compound; symmetry; measured; functional; volume [Å³/atom]
Hf2SeBr5; Amm2; -; r2SCAN+rVV10; 30.3
Zr6RuAs2; P-62m; -; r2SCAN; 19.9
Li2Sr2MgTl5; P4/mbm; -; r2SCAN; 26.1
TbCrC2; Pnma; -; r2SCAN; 12.1
RuMg2H4; Cmcm; volume = 10.00 Å³/atom (diffraction); r2SCAN; 10.0
Cs2GeSe4; C2/m; -; r2SCAN+rVV10; 35.6
PbBaO2; C2/c; -; r2SCAN+rVV10; 19.5
BaTlInGa2; I-4m2; -; PBEsol; 25.8
Hg3Zr; Pm-3m; volume = 20.79 Å³/atom (diffraction); r2SCAN+rVV10; 21.0
SnLi; P4/mmm; SnLi (P2/m): volume = 20.53 Å³/atom (diffraction); r2SCAN; 20.7
CsSnCl3; Pna21; CsSnCl3 (Pm-3m): volume = 33.35 Å³/atom (diffraction); r2SCAN; 35.1
NaZnNb3O9; Cc; -; PBE0; 12.2
Mn2SrN2; I4/mmm; -; r2SCAN; 13.4
Cs4NaHf3H2F19; P21/m; -; r2SCAN; 16.9
La5As2O10N3; C2/m; -; r2SCAN+rVV10; 15.5
LaZnPO; P4/nmm; -; r2SCAN; 18.1